Computed values

RuAsSe (space group #14) was studied in HSE06, where its theoretical band gap equals 1.24 eV.

NaYTiO4 (space group #57) was studied in r2SCAN, where its theoretical band gap equals 2.96 eV.

Within PBE, YRe4Si2 (space group Cmmm) is found to have a theoretical band gap of 0.00 eV.

Within HSE06, BaHo2PdO5 (space group P4/mbm) (remark: 4f levels left out) is found to have a theoretical band gap of 3.85 eV.

Within HSE06, LiCaSb (space group #62) is found to have a theoretical band gap of 1.22 eV.

ThGeO4 (space group I41/amd) was studied in HSE06, where its theoretical band gap equals 5.77 eV.

Within HSE06, PbIF (space group #129) is found to have a theoretical band gap of 2.63 eV.

Within an optimally tuned hybrid with spin-orbit coupling, BiPO4 (space group I41/a) is found to have a theoretical band gap of 4.82 eV. Experimentally, BiPO4 (P21/c) has an optical gap of 3.8 eV (from a Tauc plot for an indirect gap, at an unstated temperature, by diffuse reflectance, on a powder).

Within HSE06, Cs2CdSiO4 (space group #82) is found to have a theoretical band gap of 4.58 eV.

Heusler Ni2TiAl was studied in r2SCAN, where its theoretical band gap equals 0.00 eV. Measurements on it find a band gap of 0 eV (Heusler, a metal, no gap).

NaCaSb3O9 (space group #148) was studied in PBEsol, where its theoretical band gap equals 2.86 eV.

LiZn2AlSe4 (space group #82) was studied in DD-RSH-CAM with spin-orbit coupling, where its theoretical band gap equals 3.61 eV.

Within PBE, CaPd2In (space group #225) is found to have a theoretical band gap of 0.00 eV.

C11H9O10 (space group #146) was studied in DD-r2SCANH, where its theoretical band gap equals 8.27 eV.

Within HSE06, TlSbO3 (space group #162) is found to have a theoretical band gap of 3.45 eV.

PbSnO3 (space group #227) was studied in HSE06, where its theoretical band gap equals 0.00 eV. Measurements on PbSnO3 (Fd-3m) find a band gap of 2.8 eV (powder, UV-vis diffuse reflectance).